DFT results

formula, space group, functional, cell volume per atom [Å3/atom], lab value
orthorhombic Ta₃O₈, "Pmma, #51", r2SCAN meta-GGA, 13.4, volume 13.02 Å³/atom (diffraction)
C6H5O4N2F, P21/c, r2SCAN+rVV10, 9.3, "volume 10.24 Å³/atom (294 K, diffraction)"
orthorhombic ZrVAl, "Amm2, #38", r2SCAN meta-GGA, 17.6, -
Hf₃AlC₂ MAX phase, -, r2SCAN meta-GGA, 15.2, -
orthorhombic Ca₇In₃O₂, "Cmmm, #65", r2SCAN meta-GGA, 23.6, -
tetradymite (Bi₂Te₂S), "R-3m, #166", r2SCAN+rVV10, 32.0, volume 32.29 Å³/atom (diffraction)
monoclinic C₂H₂N₆, "P2₁/c, #14", r2SCAN+rVV10, 11.3, -
tetragonal ThSnPo, "I4/mmm, #139", r2SCAN meta-GGA, 31.3, -